DFT results

Crystal; Space group; measured; Functional; Volume [Å³ per atom]
PbSe; P6₃/mmc; PbSe (Fm-3m): volume = 28.67 Å³/atom (298 K, diffraction); r2SCAN+rVV10; 35.4